Computed values

titanium(III) phosphide (TiP) (Fm-3m) by PBEsol => E_f -1.17 eV per atom; vs experiment: TiP (hexagonal, P63/mmc): formation enthalpy -283 kJ/mol, or -1.47 eV/atom (298 K)
Al2LiNaO4 (Pc), -2% biaxial strain in the (100) plane by PBE => calculated band-gap energy 4.25 eV
Ce2TeS (P4/mmm), +1% biaxial strain in the (100) plane, other dimensions held by PBEsol => Fermi velocity averaged over the Fermi surface 0.965 10⁵ m/s, largest atomic spin magnetic moment 0.736 μB, strain energy 2.793 meV atom⁻¹, mean in-plane stress σ∥ (positive = tensile) 1.561 GPa
RuPdGe2 (P21), +1.2% biaxial strain in the (001) plane by MACE-MPA-0 (machine-learned potential) => strain energy 2.295 meV atom⁻¹, mean in-plane stress σ∥ (positive = tensile) 2.028 GPa
MgZnO2 (Cmmm), +1.6% biaxial strain in the (001) plane, other dimensions held by rigid-ion Morse (force field) => lowest zone-center optical phonon frequency (negative if imaginary) 72.45 cm⁻¹
Ti3HfC2N2 (Pmm2), +3% uniaxial strain along [010], other dimensions held by PET-OMAD-S (machine-learned potential) => strain energy 14.82 meV atom⁻¹, uniaxial stress σ (positive in tension) 14.65 GPa
hexagonal trirubidium arsenide, -2% biaxial strain in the (0001) plane by PBE+D4 (remark: doubtful) => electronic density of states near the Fermi level (within about 0.2 eV) 0.085 states/eV per atom
Ga3B3N5As (P3m1), -2.4% biaxial strain in the (0001) plane, other dimensions held by LDA => calculated band-gap energy 0.00 eV
GeSi2N4 (Cc), -1% biaxial strain in the (001) plane by PBEsol+D3(BJ) (remark: doubtful) => harmonic mean of the directional hole effective masses 1.281 m₀
copper dibromide (CuBr2), sheet by PET-OMat-S (machine-learned potential) => lowest zone-center optical phonon frequency (negative if imaginary) 40.98 cm⁻¹
SrCaTa2O6 (P4/mmm) by SevenNet-0 (machine-learned potential) => lowest zone-center optical phonon frequency (negative if imaginary) -81.80 cm⁻¹
SnPbO2, sheet, +2% uniaxial strain in its plane, at right angles to a shortest lattice vector, other dimensions held by MACE-MPA-0 (machine-learned potential) => strain energy 1.471 meV atom⁻¹, in-plane uniaxial stress (+ tensile, − compressive) 0.585 N/m
copper indium oxide (CuInO2) (P3m1), -2.25% biaxial strain in the (0001) plane by r2SCAN => electronic density of states near the Fermi level (within about 0.2 eV) 0.433 states/eV per atom, Fermi velocity averaged over the Fermi surface 1.879 10⁵ m/s
GeSi3C4 (Pmm2), -3% biaxial strain in the (001) plane, other dimensions held by rev-vdW-DF2 => electronic density of states near the Fermi level (within about 0.2 eV) 0.194 states/eV per atom, strain energy 25.48 meV atom⁻¹, mean in-plane stress σ∥ (positive = tensile) -12.73 GPa
orthorhombic NiTiSi by LDA => electronic density of states near the Fermi level (within about 0.4 eV) 0.567 states/eV per atom
CdI2-type stannic selenide by PET-OMat-S+D3(BJ) (machine-learned potential) => volume per atom 25.7 Å^3/atom; vs experiment: volume 25.64 Å³/atom (diffraction)